We ran DSH on monoclinic Mg2CdI6 (space group C2/m, #12) (pressure: 8 GPa) and found that its theoretical band gap is 3.59 eV.

When orthorhombic RuGe2 (space group Cmce, #64) is calculated with PET-OMat-S (machine-learned potential) (remark: without LO-TO splitting), the top optical phonon is 251 cm-1.

When trigonal In4NAs3 (space group P3m1, #156) (+1% uniaxial strain parallel to [0001]) is calculated with HSE06, the theoretical band gap is 0.00 eV.

We ran M05-2X on CSi5 (space group C222) (+4.5% biaxial strain in the (010) plane, other dimensions held) and found that its theoretical smallest direct gap is 2.530 eV.

When NbNi8 (space group I4/mmm) is calculated with BEEF-vdW, the net moment is 0.10 μB/atom.

We ran PBEsol on Li8SnGeO8 (space group Amm2) (+4.5% shear strain between [010] and [001]) and found that its hole mass (harmonic mean over directions) is 1.522 m_e, its median energy of the optical transitions is 9.080 eV, its energy relative to the unstrained cell is 2.618 meV/atom and its shear stress is 1.838 GPa.

When tetragonal Fe4Pd3 (space group I4/mmm, #139) is calculated with EAM (force field), the shear modulus (Hill average) is 37.38 GPa, the Young's modulus (Hill average) is 103.7 GPa, the elastic constant C11 is 249.4 GPa, the elastic constant C12 is 114.3 GPa, the elastic constant C13 is 159.5 GPa and the elastic constant C33 is 149.1 GPa.

We ran PBEsol on Mg2In3MnS8 (space group R-3m) (at 1.5 GPa) and found that its volume is 20.9 Å³/atom.

When CsCl-type RhIn (space group Pm-3m) (+3% biaxial strain in the (001) plane, other dimensions held) is calculated with PET-OMAD-S (machine-learned potential), the energy relative to the unstrained cell is 26.81 meV/atom and the mean in-plane stress, positive in tension is 8.270 GPa.

When RbZnP (space group P-6m2) is calculated with PET-MAD-S 1.6 (machine-learned potential), the elastic constant C44 is 17.56 GPa, the Poisson's ratio (Hill average) is 0.215, the longitudinal speed of sound in a polycrystal is 4.532 km/s, the transverse speed of sound in a polycrystal is 2.732 km/s and the elastic Debye temperature is 304.1 K.

When Lu2AsTe (space group P-3m1) is calculated with PET-OMAD-S (machine-learned potential), the energy of formation is -1.21 eV/atom.

We ran HSE06 on hexagonal HgZnSSe (space group P63mc, #186) and found that its volume is 24.5 Å³/atom.

We ran rVV10 on triclinic C2H2BClF3N (space group P-1, #2) (pressure: 0.5 GPa) and found that its lowest optical phonon at the zone centre (negative if imaginary) is 44.34 cm⁻¹.

We ran PBEsol on trigonal Al5InSb2As4 (space group P3m1, #156) and found that its energy of formation is -0.26 eV/atom.

When trigonal Hf2Sn3Te10 (space group P-3m1, #164) is calculated with r2SCAN+rVV10, the density of states within about 0.4 eV of the Fermi level is 0.294 states/eV per atom.

When Mg4Sn3S7 (space group Imm2) (at 1.5 GPa) is calculated with GW (G0W0 from r2SCAN), the theoretical smallest direct gap is 1.080 eV.

We ran PBEsol+DMFT on Zr4VMo5Ir2 (space group Amm2) (+3.6% shear strain between [100] and [001]) and found that its largest lasting moment of a d shell in the paramagnet is 0.199 μB, its largest instantaneous moment of a d shell is 1.872 μB and its mass enhancement of the quasiparticles is 1.082.

When tetragonal Nd2MnReSn2 (space group P-4m2, #115) (pressure: 4.5 GPa) is calculated with r²SCAN (remark: doubtful: the cell isn't fully relaxed), the net moment is 1.71 μB/atom.

We ran r²SCAN on trigonal CeAg3As2 (space group P-3m1, #164) and found that its volume is 20.6 Å³/atom.

We ran PBEsol on tetragonal AgZrNO (space group P4/mmm, #123) (pressure: 2.5 GPa) and found that its volume is 11.9 Å³/atom.

When trigonal Mg4Zn4S7Se (space group P3m1, #156) is calculated with r²SCAN, the energy of formation is -1.27 eV/atom.

When α-PbO2-type stannic oxide (space group Pbcn, #60) (biaxial ε∥ = -1.5%, (100) plane) is calculated with DSH, the onset of strong absorption (10 per μm) is 5.722 eV, the reflectance at 589 nm is 9.121 %, the refractive index at 589 nm is 1.865, the extinction coefficient at 589 nm is 0.000, the refractive index at 193 nm is 2.116 and the extinction coefficient at 193 nm is 0.260. Experimentally, unstrained SnO2 (P42/mnm) has a refractive index of 2 (at 589 nm).

When FeNbF6 (space group Fm-3m) (at 3 GPa) is calculated with rVV10, the volume is 16.0 Å³/atom. Measurements on FeNbF6 (R-3) at ambient pressure find a volume of 14.92 Å³/atom (diffraction).

We ran rMS-RPBEl on YCu2Al3 (space group P6/mmm) and found that its density of states within about 0.2 eV of the Fermi level is 0.253 states/eV per atom.

We ran HSE06 on tetragonal MgCdHg2Te4 (space group P4mm, #99) and found that its theoretical band gap is 0.00 eV.

When cubic MgZrIrAl (space group F-43m, #216) is calculated with PBEsol, the static permittivity is 37.2.

We ran MACE-MPA-0 (machine-learned potential) on trigonal Sr3Ga3Ge2NbO14 (space group P321, #150) and found that its volume is 14.1 Å³/atom.

We ran HSE06 on tetragonal Li3BiS4 (space group I4/mmm, #139) and found that its density of states within about 0.2 eV of the Fermi level is 0.456 states/eV per atom.

When orthorhombic titanium monoselenide (space group Pnma, #62) is calculated with SevenNet-0 (machine-learned potential), the volume is 17.6 Å³/atom. As measured, it has a volume of 17.56 Å³/atom (diffraction).

When C16H28CuN2O2 (space group C2/c) (-1.5% biaxial strain in the (100) plane) is calculated with rVV10, the largest spin moment on one atom is 0.540 μB, the energy relative to the unstrained cell is -0.041 meV/atom and the mean in-plane stress, positive in tension is -0.185 GPa.

When 2H-tungsten telluride (pressure: 1 GPa) is calculated with DD-RSH-CAM, the median energy of the optical transitions is 3.966 eV.

When tetragonal Sn2TiO4 (space group P42/mbc, #135) (+3% uniaxial strain parallel to [110]) is calculated with DD-RSH-CAM, the theoretical smallest direct gap is 2.466 eV. Measurements on Sn2TiO4 (P42/mbc) find an optical gap of 1.5 eV (roughly, the onset of the photovoltage, at an unstated temperature, by surface photovoltage spectroscopy, on a powder).